First-principles data

Crystal  Symmetry  System  experiment  Theory  Remark  Result
Cd4HgS5  No. 156  ordered P3m1 structure with 10% unlike-atom pairs  -  PBE+D3  doubtful: it includes the strain energy of another functional's geometry  ΔHf -0.6 eV/atom
L12 LaSn3  Pm-3m  -  Young's modulus = 64 GPa (nanoindentation), C11 = 70.5 GPa (295 K, inelastic neutron scattering), C12 = 42 GPa (295 K, inelastic neutron scattering), C44 = 33.5 GPa (295 K, inelastic neutron scattering)  rev-vdW-DF2  -  Fermi velocity averaged over the Fermi surface 6.189 10⁵ m/s; isotropic shear modulus μ (Hill approximation) 23.35 GPa; Young's modulus (Voigt–Reuss–Hill average) 61.11 GPa; elastic tensor component C11 73.14 GPa; elastic tensor component C12 43.33 GPa; elastic tensor component C44 31.54 GPa
Sn2Ge5Si  I-42m  -2% biaxial strain in the (001) plane  -  GGA-PBEsol  -  unit-cell parameter a 5.734 Å; length of lattice vector c 11.98 Å; volumetric mass density 5.302 g/cm^3; mean nearest-neighbor separation 2.471 Å; minimum first-shell distance around Si 2.419 Å; distance from silicon to the furthest atom in its first coordination sphere 2.420 Å
NbZrCrN3  No. 156  -  -  GGA-PBE  -  magnetization M 0.0 Bohr magnetons per atom
MgO  -  -  electronic permittivity = 2.95 (NaCl type, infrared reflectivity oscillator fit), refractive index = 1.74 (periclase, visible light)  GGA-PBEsol  -  relative permittivity εr (electronic contribution, averaged over directions) 3.244; static refractive index n(0) averaged over directions 1.801; signed birefringence (nε − nω) 0.000
Mg4HfZrO8  C2/m  -  -  GGA-PBEsol  -  theoretical band gap Eg 4.0 eV
Sc3PbC  Pm-3m  +1.5% biaxial strain in the (001) plane, other dimensions held  -  GGA-PBE  -  DOS near EF (about ±0.2 eV) 0.546 states/eV per atom; strain energy per atom 6.258 meV per atom; mean in-plane stress (negative in compression) 3.431 GPa
MgZr2O5  No. 63  -  -  rigid-ion Morse (force field)  -  isotropic shear modulus μ (Hill approximation) 68.70 GPa; Young's modulus (Voigt–Reuss–Hill average) 180.5 GPa; Poisson's ratio from the Hill-averaged bulk and shear moduli 0.314; polycrystalline longitudinal sound velocity 7.666 km s⁻¹; transverse acoustic velocity vT in polycrystalline form 3.993 km s⁻¹; Debye characteristic temperature from elastic data 554.4 K